First-principles data

Fe₄PdPtNi₁₀ [#10] by r2SCAN → density of states within about 0.4 eV of the Fermi level 0.656 states/eV per atom, spin polarisation near the Fermi level -58.05 %, largest spin moment on one atom 3.227 μB, energy of mixing from Fe2PdNi5 and Fe2PtNi5 in the Pbam structure 0.056 meV/atom
CaIn₆Sn [#123], neutral calcium vacancy defect (VCa), supercell of 32 atoms by r2SCAN (remark: doubtful) → density of states within about 0.4 eV of the Fermi level 0.415 states/eV per atom
Fe₁₁Ge₅ [#221], neutral iron vacancy defect (VFe) (next to 8 Fe), supercell of 32 atoms by PBEsol → density of states within about 0.4 eV of the Fermi level 1.043 states/eV per atom, spin polarisation near the Fermi level -5.57 %, net spin moment of the cell 26.85 μB, largest spin moment on one atom 2.621 μB
Ti₃Si [#63], bismuth replacing silicon (BiSi), 1 out of 8 by LDA (remark: doubtful: the cells may differ in a second way, such as a distortion that only some of them made, so their differences needn't come from the stated change) → density of states within about 0.4 eV of the Fermi level 1.122 states/eV per atom
NbMoCo8Al2 [P3m1], neutral Al vacancy (next to 3 Al, 12 Co and 1 Nb), 36-atom cell by PBEsol → density of states within about 0.4 eV of the Fermi level 1.312 states/eV per atom, spin polarisation near the Fermi level -7.39 %, largest spin moment on one atom 0.818 μB
CrPt₃ [#139] by r2SCAN → density of states within about 0.4 eV of the Fermi level 0.959 states/eV per atom, largest spin moment on one atom 3.087 μB [lab value: CrPt3 (Pm-3m): ordered moment = 2.88 μB (for Cr, polarized neutron diffraction)]
AgZnIn [#156], neutral silver vacancy defect (VAg), supercell of 27 atoms by r2SCAN (remark: doubtful) → density of states within about 0.4 eV of the Fermi level 0.314 states/eV per atom
modified-fluorite RuO₂, platinum replacing ruthenium (PtRu), 1 out of 8 by HISS → density of states within about 0.4 eV of the Fermi level 0.180 states/eV per atom
Hf₂TiNbN₄ [#119], neutral hafnium vacancy defect (VHf) (site 2 of 2), supercell of 32 atoms by PBEsol → density of states within about 0.4 eV of the Fermi level 0.360 states/eV per atom
NiAl2O4 [I41/amd] by r2SCAN → density of states within about 0.4 eV of the Fermi level 0.432 states/eV per atom, spin polarisation near the Fermi level -100 %, largest spin moment on one atom 1.644 μB
WNi3 [Pm-3n], Pt substituting for Ni, 4.17% Pt by AM05 → density of states within about 0.4 eV of the Fermi level 0.423 states/eV per atom
Co₂PtNi [#123], neutral oxygen at an interstitial site (Oᵢ), supercell of 32 atoms by r2SCAN+rVV10 → density of states within about 0.4 eV of the Fermi level 0.758 states/eV per atom, spin polarisation near the Fermi level -66.02 %, net spin moment of the cell 41.91 μB, largest spin moment on one atom 2.141 μB
B11 TiAg [P4/nmm], Au substituting for Ti, 1 in 16 by r2SCAN → density of states within about 0.4 eV of the Fermi level 0.607 states/eV per atom
BaAgSn₆ [#123] by r2SCAN → density of states within about 0.4 eV of the Fermi level 0.391 states/eV per atom
CoPd [#156], lithium replacing palladium (LiPd) (site 3 of 6), 16.7% Li substitution by r2SCAN → density of states within about 0.4 eV of the Fermi level 0.832 states/eV per atom, spin polarisation near the Fermi level -63.87 %, net spin moment of the cell 12.82 μB, largest spin moment on one atom 2.093 μB
Fe₃Co₄ [#139] by PBEsol → density of states within about 0.4 eV of the Fermi level 0.811 states/eV per atom, spin polarisation near the Fermi level -57.41 %, largest spin moment on one atom 2.736 μB